Computed values

VPBr (P3m1, trigonal), free-standing 2D crystal, 3 layers
functional: DFT-LDA
net moment: 0.34 μB per atom

GaAlAsBi (R3m, rhombohedral), neutral gallium vacancy (VGa), 28-atom cell
functional: DFT-LDA
density of states within about 0.4 eV of the Fermi level: 0.269 states/eV per atom

TiOBr (Pmmn), sheet, 1 layer
functional: rev-vdW-DF2
energy of formation: -2.36 eV per atom

MoSi2-type AlAu2 (I4/mmm), (001) surface, 4.4 Å film
functional: DFT (PBEsol)
mean distance to the nearest neighbour: 2.742 Å
distance between the film's outermost nuclei: 2.820 Å
shortest distance between two atoms: 2.742 Å

CuPt-ordered In2SbAs (R3m), (11-20) surface, 4.4 Å film
functional: DFT-LDA
ionization potential: 5.14 eV

Mg₃Zn₃Te₅Se (P31m, trigonal)
functional: AM05
volume: 29.7 Å³ per atom

BaSrCoNiO5 (Pmmm)
functional: SevenNet-0 (machine-learned potential)
elastic Debye temperature: 364.2 K

K₅CuSb₂ (R3̄m, rhombohedral), germanium at the antimony position (GeSb), under +1.2% of biaxial strain in the (0001) plane (on the ordered crystal's own axes), 1 in 8
functional: DFT (PBEsol)
computed widest gap near the Fermi level: 0.340 eV
computed gap between filled and empty levels: 0.000 eV

orthorhombic PdS2 (Pbca), sheet, 1 layer
functional: rVV10
ionization potential: 5.72 eV

rhombohedral Bi
functional: DFT (PBE)
remark: doubtful
density of states within about 0.4 eV of the Fermi level: 0.204 states/eV per atom

hexagonal ZnSe
functional: DFT (PBEsol)
volume: 22.4 Å³ per atom
lab value: volume = 22.39 Å³/atom (diffraction)

InGaAlAs₃ (P3m1, trigonal), neutral arsenic antisite on the indium site (AsIn), 24-atom cell, from the pure elements
functional: rSCAN
remark: doubtful: it includes the strain energy of another functional's geometry
defect formation energy: 1.88 eV

Cd3SSe2 (Imm2), (100) surface, 6.5 Å film
functional: DFT (PBEsol)
ionization potential: 5.75 eV

Mo₄Se₅S₃ (Cm, monoclinic), neutral sulfur vacancy (VS) (site 3 of 3), 24-atom cell
functional: r²SCAN+D3(BJ)
mean outward shift of the defect site's first shell of neighbours: -0.028 Å
largest shift of a host atom: 0.075 Å

Hf₂Zr₃NbN₆ (P2/m, monoclinic), oxygen at the nitrogen position (ON) (next to 1 Hf, 1 Nb and 4 Zr), 1 in 12
functional: DFT (PBE)
remark: doubtful: it includes the strain energy of another functional's geometry
substitution energy: -1.03 eV

RuNbO₄(100) surface (Cmmm, orthorhombic), 6.5 Å film
functional: DFT (PBE)
remark: doubtful: it includes the strain energy of another functional's geometry
surface energy: 0.84 J/m²

WSiC₂ (P3m1, trigonal)
functional: DFT (PBE)
density of states within about 0.4 eV of the Fermi level: 0.339 states/eV per atom

TiSnS₂Se₂ (P2/m, monoclinic), niobium at the tin position (NbSn), 1 in 4
functional: PBE+D3(BJ)
density of states within about 0.4 eV of the Fermi level: 0.318 states/eV per atom

rutile GeO2 (P42/mnm), (110) surface, 15.6 Å film
functional: HSE06 hybrid DFT
electron affinity: 5.66 eV

2H-SiC (P63mc), (10-10) surface, 5.4 Å film, hydrogen-capped
functional: DFT-LDA
surface energy relative to the bulk and H2 molecules: -0.275 J/m²

MoSeTe (P6̄m2, hexagonal)
functional: DFT-LDA
elastic constant C13: 14.24 GPa
elastic constant C33: 51.77 GPa
elastic constant C44: 20.14 GPa
Poisson's ratio (Hill average): 0.207

dhcp Al(0001) surface, 16.2 Å film
functional: PBE+D3
work function: 4.10 eV
lab value: Al (Fm-3m): work function = 4.28 eV (clean metal electrode)

ReSTe(001) surface (F4̄3m, cubic), 15.0 Å film
functional: DFT (PBEsol)
work function: 4.76 eV

cubic BaCl2 (Fm-3m), (111) surface, 12.5 Å film
functional: DFT-LDA
surface energy: 0.27 J/m²